First-principles data

At the HSE06 level, the ordered Cd<sub>0.5</sub>Hg<sub>0.5</sub>S(10-10) surface (R-3m) (5.9 Å film) shows a calculated lowest direct bandgap of 1.030 eV.

At the r²SCAN level, the Cl<sub>6</sub>Fr<sub>2</sub>Ni(110) surface (Fm-3m) (14.5 Å film) shows a calculated lowest direct bandgap of 0.875 eV.

According to HSE06, the IORb<sub>3</sub>(11-20) surface (P6<sub>3</sub>/mmc) (11.6 Å film) has a calculated lowest direct bandgap of 1.417 eV.

At the HSE06 level, the (110) surface of KTaN2 (I-42d) (6.1 Å film) shows a calculated lowest direct bandgap of 1.657 eV. In the lab, bulk KTaN2 (Pbca) shows a band gap of 2.5 eV (powder, diffuse reflectance).

At the HSE12 level, the (100) surface of MgZn2SSe2 (Imm2) (9.9 Å film) shows a calculated lowest direct bandgap of 3.524 eV.

According to vdW-DF3-opt1, the (100) surface of Cd4ZnSTe4 (Imm2) (4.4 Å film) has a calculated lowest direct bandgap of 1.484 eV.

According to optB88-vdW, a nanosheet of I<sub>2</sub>Mg<sub>2</sub>Se (R-3m) (1 layer) has a calculated lowest direct bandgap of 3.335 eV.

At the HSE12s level, a nanosheet of I<sub>6</sub>Pb<sub>5</sub>S<sub>2</sub> (C2/m) (3 layers) shows a calculated lowest direct bandgap of 2.481 eV and a directionally averaged hole effective mass (harmonic mean) of 1.019 m_e. In experiments on bulk I6Pb5S2 (C2/m), the band gap is 1.73 eV (diffuse reflectance).

At the HSE06 level, the ORb<sub>2</sub>(11-20) surface (R-3m) (8.3 Å film) shows a calculated lowest direct bandgap of 1.258 eV.

At the HSE06 level, the HKNaP(11-20) surface (P3m1) (14.9 Å film) shows a calculated lowest direct bandgap of 1.713 eV.

At the HSE06+D3(BJ) level, a nanosheet of GeI<sub>2</sub>La<sub>2</sub> (P-3m1) (2 layers) shows a calculated lowest direct bandgap of 0.784 eV and a directionally averaged hole effective mass (harmonic mean) of 0.618 m_e.

According to N12-SX, the ordered In<sub>0.25</sub>Al<sub>0.75</sub>P<sub>0.5</sub>As<sub>0.5</sub>(010) surface (Cm) (6.0 Å film) has a calculated lowest direct bandgap of 1.014 eV.